Calculated properties

[r2SCAN+D3(BJ)] Sb2S2Se in R-3m, under biaxial strain of -1.5% in the (0001) plane: volume = 24.8 Å³/atom
[r2SCAN+D3(BJ)] ReSnS3Se in P3m1: density = 6.374 g/cm³, mean distance to the nearest neighbour = 2.510 Å, lattice constant a = 3.453 Å, lattice constant c = 12.11 Å, mean distance from the Sn site to its 6 nearest neighbours = 2.569 Å
[DFT (PBEsol)] zinc-blende indium mononitride, +1.6% equibiaxial strain in (001), other strain components zero: energy relative to the unstrained cell = 6.206 meV/atom, mean in-plane stress, positive in tension = 4.318 GPa
[DFT (PBEsol)] AlCd2PN4 in Pmn21: calculated band gap = 1.14 eV
[hybrid DFT (HSE06)] Sn6S5Te in C2/m, on the lattice of Pb6S5Te: calculated smallest direct gap = 0.172 eV
[MACE-MPA-0 (machine-learned potential)] L10 NiFe in P4/mmm (remark: without LO-TO splitting): top optical phonon = 251 cm-1
[DFT (r2SCAN)] NiZnYGe2 in F222: volume = 16.8 Å³/atom
[mBEEF] Pd5FePt2 in I4/mmm: density of states within about 0.4 eV of the Fermi level = 1.028 states/eV per atom, spin polarisation near the Fermi level = -29.91 %, largest spin moment on one atom = 3.551 μB
[PET-OMat-S (machine-learned potential)] AgCeGe in P63mc: energy of formation = -0.51 eV/atom
[hybrid DFT (HSE06)] Al4GaN2P3 in I-4m2, +1.6% equibiaxial strain in (001), other strain components zero: calculated band gap = 0.69 eV
[hybrid DFT (HSE06)] PdZr2Si2 in Immm: energy of formation = -1.06 eV/atom
[DFT (r2SCAN)] indium(II) telluride in Fm-3m, under biaxial strain of -1.2% in the (111) plane: lattice constant a = 6.206 Å, density = 6.740 g/cm³, mean distance to the nearest neighbour = 3.103 Å, shortest distance from In to its first shell of neighbours = 3.103 Å, longest distance from In to its first shell of neighbours = 3.103 Å, strain normal to the (111) plane = 1.268 %; vs measured: unstrained InTe (Fm-3m): a = 6.154 Å; unstrained InTe (I4/mcm): density 6.29 g/cm³ (298 K)
[DFT (PBEsol)] InSnSb in P63mc, -2.4% uniaxial strain along [0001] (remark: doubtful): density of states within about 0.2 eV of the Fermi level = 0.402 states/eV per atom
[DFT (PBEsol)] CsHS in I4/m: lowest optical phonon at the zone centre (negative if imaginary) = 34.99 cm⁻¹, mean electronic relative permittivity = 3.746, long-wavelength refractive index (mean over directions) = 1.935, birefringence (extraordinary less ordinary index) = -0.062
[hybrid DFT (HSE06)] AgCa3 in P-6m2: bulk modulus = 20 GPa
[DFT (r2SCAN)] NbHfCN in P4/mmm: bulk modulus = 296 GPa